Simulation summary

| crystal | space group | case | experiment | functional | result |
|---|---|---|---|---|---|
| Co5Ge | P-3m1, #164 | - | - | r²SCAN | E_form -0.02 eV atom⁻¹ |
| Ag2CdSiSe4 | I-42m | - | - | r²SCAN | E_form -0.43 eV atom⁻¹ |
| In3BN2P2 | P3m1 | -1.2% biaxial strain in the (0001) plane | - | r²SCAN | calculated energy band gap 0.00 eV |
| Zr6CN5 | C2/m, #12 | uniaxial strain ∥ [010]: +2%, transverse dimensions constant | - | r²SCAN | calculated energy band gap 0.00 eV |
| Nb2Ge3 | C2/m, #12 | - | - | GGA-PBEsol | cell volume per atom 16.3 Å^3/atom |
| FeZnPb2O6 | R3, #146 | -1.5% uniaxial strain parallel to [0001] | - | SOGGA | net spin moment 0.41 Bohr magnetons per atom |
| CN6O | Pnma, #62 | biaxially strained by +0.75% in the (001) plane | - | r²SCAN+D3(BJ) | calculated smallest valence-to-conduction band gap at the same k-point 3.970 eV |
| Sr2Ti2O5 | Pmmm, #47 | - | - | DFT-LDA | density of states within about 0.2 eV of the Fermi energy 0.346 states/eV per atom |
| Ga2Al2NP3 | Cm | - | - | HSE | lattice parameter a 12.21 Å; b lattice parameter 3.663 Å; length of lattice vector c 6.369 Å; mass per unit volume 3.560 g cm⁻³; average nearest-neighbor distance ⟨d_NN⟩ 2.145 Å; cell angle beta (conventional cell) 100.5 deg |
| V2TaC2 | C2/c | on the lattice of Zr2TaC2 | - | BEEF-vdW | net spin moment 0.17 Bohr magnetons per atom |
| YGe2 | P6/mmm, #191 | - | - | r²SCAN | E_form -0.54 eV atom⁻¹ |
| CrFe2Al | P4/mmm, #123 | - | - | GGA-PBEsol | calculated energy band gap 0.00 eV |
| SmHO2 | P21/m | - | - | N12 | net spin moment 1.25 Bohr magnetons per atom |
| Kr | Im-3m | - | - | HSE06+D3 | cell volume per atom 55.4 Å^3/atom |
| Nb2Mn | I4/mmm, #139 | - | - | r²SCAN | density of states within about 0.2 eV of the Fermi energy 0.479 states/eV per atom; Fermi velocity averaged over the Fermi surface 6.005 10⁵ m/s |
| RuGa2 | P4/mmm, #123 | - | RuGa2 (Fddd): formation enthalpy = -123 kJ/mol, or -0.425 eV per atom (give or take 0.017, by direct synthesis calorimetry) | r²SCAN | E_form -0.26 eV atom⁻¹ |